According to optB86b-vdW, Mg₃MnO₄ (Pmmm, orthorhombic) has a highest spin magnetic moment among all atomic sites of 4.311 μ_B.
At the DFT (PBEsol) level, HgZn₅S₅Se (P3m1, trigonal) shows a lowest zone-center optical phonon frequency (negative if imaginary) of 26.44 cm^-1, a strong-absorption onset (α = 10 μm⁻¹) of 2.951 eV, a reflectance (589 nm) of 23.63 %, a 589 nm refractive index of 2.870, an extinction coefficient k at 589 nm of 0.236 and a 193 nm refractive index of 2.433.
According to r2SCAN meta-GGA, Y3Cu4Ge4 (Immm) has a cell parameter a of 4.187 angstrom, a b lattice parameter of 6.624 angstrom, a cell length c of 13.88 angstrom, a ρ of 7.002 g/cc and a nearest-neighbor distance averaged over all atoms of 2.616 angstrom.
According to DFT (PBEsol), Li2CN2 (I4/mmm) has a cell volume per atom of 11.7 Å³/atom. In the lab, Li2CN2 (I4/mmm) shows a volume of 11.78 Å³/atom (diffraction).
At the rev-vdW-DF2 level, Zr3TiV2Ge4 (Amm2) (remark: doubtful: it includes the strain energy of another functional's geometry) shows a heat of formation of -0.57 eV atom⁻¹.
At the PET-MAD-S 1.6 (machine-learned potential) level, Mg4Hg2STe5 (P3m1) (at 1 GPa) shows a cell volume per atom of 25.4 Å³/atom.
At the r2SCAN meta-GGA level, silver tantalate (C2/m, monoclinic) shows a cell volume per atom of 13.3 Å³/atom. In the lab, AgTaO3 (R3c) shows a volume of 12.10 Å³/atom (diffraction).
At the SevenNet-0 (machine-learned potential) level, Y₄IrO₃ (Cmmm, orthorhombic) shows an arithmetic mean of the Voigt and Reuss shear moduli of 25.63 GPa, an aggregate Young's modulus Y (VRH) of 72.26 GPa, a Poisson's ratio from the Hill-averaged bulk and shear moduli of 0.409, a speed of sound (longitudinal, polycrystalline) of 4.727 km/s, a transverse sound velocity vt of the polycrystalline aggregate of 1.851 km/s and a θD from the mean sound velocity of 245.2 K.
According to MACE-MPA-0 (machine-learned potential), Fe₅PtPd₄ (Cmmm, orthorhombic) has an arithmetic mean of the Voigt and Reuss shear moduli of 75.95 GPa, an aggregate Young's modulus Y (VRH) of 199.0 GPa, a Poisson's ratio from the Hill-averaged bulk and shear moduli of 0.310, a speed of sound (longitudinal, polycrystalline) of 5.093 km/s, a transverse sound velocity vt of the polycrystalline aggregate of 2.671 km/s and a θD from the mean sound velocity of 368.7 K.
According to DFT (PBEsol), Ni₂Co₇ (Immm, orthorhombic) has a magnetic moment per atom of 1.40 μB per atom.
At the DFT-LDA level, CdZn₅Se₄Te₂ (P31m, trigonal) ((0001) biaxial strain, ε∥ = +1.6%, ε⊥ = 0) shows a me* of 0.07 m_e.
According to optB86b-vdW, MgZrIrIn (F4̄3m, cubic) (remark: without LO-TO splitting) has a highest phonon wavenumber at q = 0 (without LO–TO splitting) of 290 cm^-1.
At the r²SCAN+D3(BJ) level, C₂₈H₂₆Ge₂ (P1̄, triclinic) (remark: doubtful) shows a harmonic average of the effective mass of holes over crystal directions of 3.130 m_e.
At the PET-OMat-S+D3(BJ) (machine-learned potential) level, TlKS (Pnma) (remark: without LO-TO splitting) shows a highest phonon wavenumber at q = 0 (without LO–TO splitting) of 223 cm^-1.
According to rVV10, Li2ReCl6 (P-31m) (on the lattice of Li2ReBr6) has an elastic stiffness c44 of 1.35 GPa, a highest spin magnetic moment among all atomic sites of 2.043 μ_B and a Poisson's ratio from the Hill-averaged bulk and shear moduli of 0.124.
At the DFT (PBEsol) level, ScAg₂AsS₄ (P2/m, monoclinic) shows an arithmetic mean of the Voigt and Reuss shear moduli of 23.52 GPa, an aggregate Young's modulus Y (VRH) of 64.71 GPa, a 50th-percentile optical transition energy of 2.562 eV, a Poisson's ratio from the Hill-averaged bulk and shear moduli of 0.376, a speed of sound (longitudinal, polycrystalline) of 4.744 km/s and a transverse sound velocity vt of the polycrystalline aggregate of 2.117 km/s.
According to HSE06 hybrid DFT, CdZn₅S₆ (R3, rhombohedral) (+1.5% uniaxial deformation along [112̄0]) has a calculated bandgap of 3.04 eV.
According to LDA (VWN), Ti₂Sn (P6₃/mmc, hexagonal) has a D(E) averaged from about 0.2 eV below to about 0.2 eV above EF of 0.634 states/eV per atom.
At the MS0 level, CrV₂MoO₆ (R3, rhombohedral) (remark: doubtful) shows a D(E) averaged from about 0.2 eV below to about 0.2 eV above EF of 0.583 states/eV per atom, a spin polarisation near the Fermi level of 0.24 % and a highest spin magnetic moment among all atomic sites of 2.610 μ_B.
At the EAM (force field) level, Co₅Cu₃ (R3̄m, rhombohedral) ((0001) biaxial strain, ε∥ = +2.25%, ε⊥ = 0) shows an E_strained − E_unstrained of 12.13 meV per atom and a half-trace of the in-plane stress tensor (compression negative) of 6.927 GPa.
At the r²SCAN+rVV10 level, TiMo3S2Se6 (P3m1) shows a cell volume per atom of 20.4 Å³/atom.
At the DFT (PBEsol) level, In₃Ga₃P₂As₄ (P3m1, trigonal) ((112̄0)-plane biaxial strain: +1.6%) shows an E_strained − E_unstrained of 4.524 meV per atom and a half-trace of the in-plane stress tensor (compression negative) of 1.971 GPa.
At the MACE-MPA-0 (machine-learned potential) level, Mg2VO3 (Immm) shows an arithmetic mean of the Voigt and Reuss shear moduli of 75.73 GPa, an aggregate Young's modulus Y (VRH) of 189.7 GPa, a Poisson's ratio from the Hill-averaged bulk and shear moduli of 0.252, a speed of sound (longitudinal, polycrystalline) of 7.603 km/s, a transverse sound velocity vt of the polycrystalline aggregate of 4.376 km/s and a θD from the mean sound velocity of 664.4 K.
At the HSE06 hybrid DFT level, Mg₂Ti₃O₈ (C2/m, monoclinic) shows a calculated minimum direct band gap of 4.297 eV.
At the DFT-LDA level, Pd₄Au₅ (C2/m, monoclinic) shows a D(E) averaged from about 0.2 eV below to about 0.2 eV above EF of 0.558 states/eV per atom.
According to r2SCAN meta-GGA, RhCo₇ (P6̄m2, hexagonal) ((112̄0) biaxial strain, ε∥ = +2.4%, ε⊥ = 0) has a nearest-neighbor distance averaged over all atoms of 2.502 angstrom, a d_min(Rh–first shell) of 2.520 angstrom and a maximum distance from Rh to its first-shell neighbors of 2.578 angstrom.
At the HSE06 hybrid DFT level, Rh4Co2In2BC (I4/mmm) (remark: doubtful: it includes the strain energy of another functional's geometry) shows a heat of formation of -0.35 eV atom⁻¹.
According to BLYP, ruthenium tetraphosphide (C222₁, orthorhombic) has a harmonic average of the effective mass of holes over crystal directions of 0.437 m_e.
According to OFR2, HfCuSn (P6̄2m, hexagonal) (remark: doubtful: it includes the strain energy of another functional's geometry) has a relative energy E_rel (reference: P63mc structure) of 59.27 meV per atom.
According to r²SCAN+D3(BJ), 1T-ZrTe2 (P-3m1) (-1.6% uniaxial strain along [1-100]) has an average lateral strain of 0.325 %.
At the HSE06@PBE level, InAl5N6 (P3m1) shows a calculated bandgap of 2.62 eV.
According to r2SCAN meta-GGA, LaScAl₂O₆ (P4/mmm, tetragonal) (+2.25% shear deformation between [100] and [001]) has a me* of 0.80 m_e.